Computed values

When VSn (space group I4/mmm, No. 139) is calculated with rVV10, the calculated E_gap is 0.00 eV. When TiP-type hafnium monophosphide (space group P6₃/mmc, No. 194) is calculated with r2SCAN, the electron-phonon resistivity at 300 K is 27.7 μΩ cm. We ran BEEF-vdW on Cd₅Se₄Te (space group I4/mmm, No. 139) and found that its density of states N(E) averaged over approximately E_F ± 0.2 eV is 0.255 states/eV per atom. When CdZn₅STe₅ (space group Cm, No. 8) is calculated with PBEsol, the calculated E_gap is 0.78 eV. We ran PBEsol on SrCaHf3O8 (space group Cm) and found that its total (electronic + ionic) dielectric constant is 15.4. We ran optB88-vdW on BiSbSe₂Te (space group P2₁/m, No. 11) (at 3 GPa) and found that its average volume per atom is 29.3 Å^3/atom. We ran PET-OMat-S (machine-learned potential) on CaMgLaGa (space group F4̄3m, No. 216) and found that its longitudinal wave velocity of the polycrystalline aggregate is 3.941 km/s, its shear sound speed (polycrystalline) is 2.249 km/s and its θ_D from the mean sound velocity is 245.2 K. We ran rVV10 on InPbS₃ (space group P3̄1m, No. 162) (remark: without LO-TO splitting) and found that its highest Γ-point phonon frequency is 286 cm⁻¹. When RhGaS (space group Pmn21) is calculated with PET-MAD-S 1.6 (machine-learned potential) (remark: without LO-TO splitting), the highest Γ-point phonon frequency is 388 cm⁻¹. We ran r2SCAN on Na2HgSnSSe3 (space group Cm) and found that its calculated minimum direct band gap is 1.152 eV. We ran PBEsol on Ca₂Mg₂Au₄AlGa (space group C222, No. 21) ((010) biaxial strain, ε = -4.5%) and found that its E(ε) − E(0) is 24.86 meV/atom and its avg. in-plane stress (+ = tension) is -4.439 GPa. We ran PBEsol on cadmium diarsenide (space group I4₁22, No. 98) and found that its average volume per atom is 24.7 Å^3/atom. When MoPdZn2 (space group P4/mmm) is calculated with HSE06, the calculated E_gap is 0.00 eV. When GeAsSe (space group C2/m, No. 12) is calculated with r2SCAN+D3(BJ), the average volume per atom is 24.9 Å^3/atom. Measurements on GeAsSe (Pnna) find a volume of 24.94 Å³/atom (diffraction). When BiSb₃Nb₄O₁₆ (space group P1, No. 1) is calculated with LDA (remark: doubtful: it includes the strain energy of another functional's geometry), the formation energy from the elements is -2.47 eV/atom. We ran PBEsol on CsBe₄P₃ (space group P4/mmm, No. 123) (under uniaxial strain of +1% in the [100] direction) (remark: without LO-TO splitting) and found that its highest Γ-point phonon frequency is 605 cm⁻¹.